Calculated properties

MS2 gives gallium germanide (Ga3Ge2) (space group P4/mbm, no. 127) a mean density of states in a window of roughly ±0.2 eV centred on E_F of 0.444 states/eV per atom.
GGA-PBEsol predicts that WPt2Te6 (space group C2/m) has a mean density of states in a window of roughly ±0.2 eV centred on E_F of 0.636 states/eV per atom.
r²SCAN predicts that vanadium molybdenum nitride (VMoN2) (space group P-3m1, no. 164) has a mean density of states in a window of roughly ±0.2 eV centred on E_F of 0.476 states/eV per atom and a Fermi velocity averaged over the Fermi surface of 4.921 10⁵ m/s.
WC predicts that tantalum niobium carbide (TaNbC2) (space group R-3m, no. 166) (at 3 GPa) has a mean density of states in a window of roughly ±0.2 eV centred on E_F of 0.333 states/eV per atom and a Fermi velocity averaged over the Fermi surface of 7.715 10⁵ m/s.
GGA-PBE predicts that platinum palladium silicide (Pt4Pd2Si3) (space group Amm2, no. 38) (+1.12% shear strain between [010] and [100]) has a mean density of states in a window of roughly ±0.2 eV centred on E_F of 0.232 states/eV per atom, an E_strain of 0.471 meV/atom and a τ of 0.922 GPa.
optB88-vdW gives SnGeSi (space group P3m1, no. 156) (-1.2% uniaxial strain along [0001]) a mean density of states in a window of roughly ±0.2 eV centred on E_F of 0.050 states/eV per atom, an E_strain of 1.291 meV/atom and a uniaxial stress (tension positive) of -1.296 GPa.
GGA-PBE predicts that titanium molybdenum carbide (TiMoC) (space group P3m1, no. 156) has a mean density of states in a window of roughly ±0.2 eV centred on E_F of 0.631 states/eV per atom and a Fermi velocity averaged over the Fermi surface of 1.995 10⁵ m/s.
GGA-PBEsol predicts that WSe3 (space group Pm-3m) has a mean density of states in a window of roughly ±0.2 eV centred on E_F of 0.685 states/eV per atom, an arithmetic mean of the Voigt and Reuss shear moduli of 31.60 GPa, a Young's modulus (Voigt–Reuss–Hill average) of 84.23 GPa, an elastic tensor component C11 of 188.7 GPa, an elastic tensor component C12 of 31.56 GPa and an elastic tensor component C44 of 15.32 GPa.
GGA-PBE gives tungsten vanadium oxide (WVO4) (space group Cmmm, no. 65) a mean density of states in a window of roughly ±0.2 eV centred on E_F of 0.444 states/eV per atom, an electron spin polarization in an energy window around E_F of 60.23 % and a largest local magnetic moment (spin contribution) of 1.678 Bohr magnetons.
GGA-PBE predicts that ZnB4Pb (space group Pmmm) has a mean density of states in a window of roughly ±0.2 eV centred on E_F of 0.244 states/eV per atom.
BLYP gives TiMo intermetallic (space group C2/m, no. 12) (+2.25% uniaxial strain along [001]) a mean density of states in a window of roughly ±0.2 eV centred on E_F of 1.316 states/eV per atom.
rSCAN predicts that SiSn (space group P3m1, no. 156) has a mean density of states in a window of roughly ±0.2 eV centred on E_F of 0.146 states/eV per atom.
TPSS gives cadmium tin oxide (CdSn3O4) (space group Pm-3m, no. 221) a mean density of states in a window of roughly ±0.2 eV centred on E_F of 0.118 states/eV per atom.
LDA gives TaNb2W4Al intermetallic (space group P4/mmm, no. 123) (+2.4% biaxial strain in the (110) plane) a mean density of states in a window of roughly ±0.2 eV centred on E_F of 0.934 states/eV per atom.
GGA-PBE gives a two-dimensional (2D) nanosheet of ReSSe (on the lattice of WSSe) a mean density of states in a window of roughly ±0.2 eV centred on E_F of 1.092 states/eV per atom, an electron spin polarization in an energy window around E_F of 19.04 % and a largest local magnetic moment (spin contribution) of 0.359 Bohr magnetons.
As measured, Ge (Fd-3m) has a shear modulus of 55.3 GPa, a Young's modulus of 131.7 GPa (298 K), a C11 of 128.5 GPa (cubic, 298 K), a C44 of 67.1 GPa (diamond structure) and a transverse speed of sound of 3.2 km/s (cubic). GGA-PBE gives diamond-cubic Ge (space group Fd-3m) a mean density of states in a window of roughly ±0.2 eV centred on E_F of 0.027 states/eV per atom, an arithmetic mean of the Voigt and Reuss shear moduli of 42.53 GPa, a Young's modulus (Voigt–Reuss–Hill average) of 99.99 GPa, an elastic tensor component C11 of 94.05 GPa, an elastic tensor component C44 of 51.43 GPa and an aggregate shear-wave velocity V_S of 2.949 km/s.